Simulation summary

Nb3SiN (space group Cmcm)
functional: DFT-HSE06
calculated band gap: 0.00 eV

hexagonal AlMg$_{14}$Sb (space group P$\bar{6}$m2)
functional: DFT-r2SCAN
calculated band gap: 0.00 eV

hexagonal BaZnCO$_3$F$_2$ (space group P6$_3$/m)
functional: DFT-HSE06
calculated band gap: 7.15 eV

tetragonal Nb$_2$TaO$_6$ (space group P4$_2$/mnm)
functional: DFT-HSE06
calculated band gap: 0.00 eV

tetragonal Ca$_{16}$Al$_{24}$Cr$_3$O$_{64}$Se (space group I$\bar{4}$)
functional: DFT-r2SCAN
calculated band gap: 3.03 eV

CdSb-type zinc monoarsenide
functional: G0W0 with spin-orbit coupling
calculated band gap: 0.88 eV
experiment: band gap 0.9 eV (diffuse reflectance)

tetragonal NiBi$_2$O$_6$ (space group P4$_2$/mnm)
functional: DFT-HSE06
calculated band gap: 0.44 eV

orthorhombic IrHf$_6$N$_4$ (space group Cmcm)
functional: DFT-r2SCAN
calculated band gap: 0.00 eV

orthorhombic IrTaSi (space group Pnma)
functional: r2SCAN+rVV10
calculated band gap: 0.00 eV

monoclinic AlIn$_{15}$Te$_8$Se$_{16}$ (space group Cm)
functional: HSEsol
calculated band gap: 2.20 eV

triclinic OsGa$_7$Cu$_8$O$_{16}$ (space group P1)
functional: DFT-r2SCAN
calculated band gap: 0.06 eV

Bi2CuDy (space group P4/nmm)
functional: DFT-HSE06
remark: 4f levels left out
calculated band gap: 0.00 eV